Simulation summary

SbTe3 in R3m, no. 160 (at 2 GPa) was studied in PET-MAD-S 1.6 (machine-learned potential), where its volume equals 30.1 Å³ per atom.
BaPd2As2 in P4/mmm was studied in GGA-PBE, where its volume equals 22.9 Å³ per atom.
Within GGA-PBE, Ge3SSeTe in P3m1, no. 156 (-2.25% biaxial strain in the (11-20) plane) is found to have a volume of 23.3 Å³ per atom.
diamond cubic Si in Fd-3m was studied in GGA-PBEsol, where its volume equals 20.4 Å³ per atom. In the lab, Si (Fd-3m) shows a volume of 20.02 Å³/atom (298 K, diffraction).
Within SevenNet-l3i5 (machine-learned potential), Ag2BC2 in I4/mmm, no. 139 is found to have a volume of 12.8 Å³ per atom.
Within MACE-MPA-0 (machine-learned potential), ordered In0.5Al0.25Ga0.25Sb0.25As0.75 in R3m, no. 160 is found to have a volume of 28.3 Å³ per atom.
Within PET-OMat-S (machine-learned potential), Sn2PbSi5 (tin lead silicide) in Pm, no. 6 is found to have a volume of 26.2 Å³ per atom.
the La-Ti-Pb compound LaTiPb in P63/mmc, no. 194 was studied in GGA-PBEsol, where its volume equals 24.4 Å³ per atom.
ordered Si0.5Ge0.25Sn0.25 in Pm, no. 6 was studied in GGA-PBE, where its volume equals 24.9 Å³ per atom.
Within GGA-PBEsol, Na2SrPbS4 (sodium strontium lead sulfide) in I-42m, no. 121 is found to have a volume of 25.5 Å³ per atom.
Al2AsSb in P3m1 (-1% uniaxial strain along [1-100]) was studied in LDA, where its volume equals 25.4 Å³ per atom.
Within PBE+D3(BJ), CaH2O2 in P-3m1 is found to have a volume of 10.6 Å³ per atom. When it is measured, the volume is 10.96 Å³/atom (diffraction).
Within PBE+U, the Li-Gd-Sn compound LiGd4Sn15 in R-3m, no. 166 is found to have a volume of 26.5 Å³ per atom.
Within MACE-MPA-0 (machine-learned potential), In3GaAl2N6 (indium gallium aluminum nitride) in Cm, no. 8 (-2.4% biaxial strain in the (001) plane) is found to have a volume of 12.9 Å³ per atom.
thallium(I) chloride in Fm-3m, no. 225 was studied in GGA-PBE, where its volume equals 34.7 Å³ per atom. Measurements on TlCl (Pm-3m) find a volume of 29.68 Å³/atom (diffraction).
Mg2CuZnO4 (magnesium copper zinc oxide) in R3m, no. 160 was studied in SevenNet-l3i5 (machine-learned potential), where its volume equals 9.8 Å³ per atom.
Within r²SCAN, the Li-Ag compound Li2Ag in P6/mmm, no. 191 is found to have a volume of 16.3 Å³ per atom.
In3NP2 in Pm, no. 6 was studied in GGA-PBEsol, where its volume equals 21.6 Å³ per atom.
indium monosulfide in Fm-3m, no. 225 was studied in GGA-PBEsol, where its volume equals 21.8 Å³ per atom. In the lab, InS (Pnnm) shows a volume of 23.29 Å³/atom (diffraction).
Within PBE+U, K2NiO2 in I4/mmm (-3% biaxial strain in the (001) plane) is found to have a volume of 19.6 Å³ per atom. In the lab, unstrained K2NiO2 (I4/mmm) shows a volume of 20.06 Å³/atom (diffraction).
MoVN2 (molybdenum vanadium nitride) in Pmm2, no. 25 was studied in PET-OMat-S (machine-learned potential), where its volume equals 9.4 Å³ per atom.
Within PET-OMAD-S (machine-learned potential), ZrNbCN in P4mm, no. 99 (+3% biaxial strain in the (001) plane) is found to have a volume of 12.0 Å³ per atom.
YSc4BN6 in P3m1, no. 156 was studied in PET-MAD-S 1.6 (machine-learned potential), where its volume equals 13.7 Å³ per atom.
cubic double perovskite ScPb2TaO6 was studied in MACE-MPA-0 (machine-learned potential), where its volume equals 13.9 Å³ per atom.
the Fe-Co compound FeCo3 in Cmmm, no. 65 (+2.25% uniaxial strain along [001]) was studied in EAM (force field), where its volume equals 11.3 Å³ per atom.
ordered K0.5Rb0.5Au in Fm-3m, no. 225 (-2.4% biaxial strain in the (001) plane) was studied in MACE-MPA-0 (machine-learned potential), where its volume equals 33.5 Å³ per atom.
Within PBE+D3(BJ), Al3N2P in Amm2 is found to have a volume of 17.1 Å³ per atom.
B2 rubidium chloride (+0.5% biaxial strain in the (110) plane) was studied in GGA-PBE, where its volume equals 32.4 Å³ per atom. In experiments on unstrained RbCl (Fm-3m), the volume is 35.63 Å³/atom (diffraction).
Within GFN1-xTB (tight binding), B4N3P in P-6m2, no. 187 (remark: doubtful: it relaxed to a cell whose proportions differ from the given one's by over 8%) is found to have a volume of 10.5 Å³ per atom.
ScLuO3 (scandium lutetium oxide) in P3m1, no. 156 was studied in PET-OMat-S (machine-learned potential), where its volume equals 12.0 Å³ per atom.
Within PBE+D3(BJ), CuInNCl in R3m, no. 160 is found to have a volume of 15.4 Å³ per atom.
BaNiS2 (barium nickel sulfide) in P4/nmm, no. 129 (-1% uniaxial strain along [110]) was studied in PET-MAD-S 1.6 (machine-learned potential), where its volume equals 21.5 Å³ per atom. As measured, unstrained BaNiS2 (P4/nmm) has a volume of 21.82 Å³/atom (diffraction).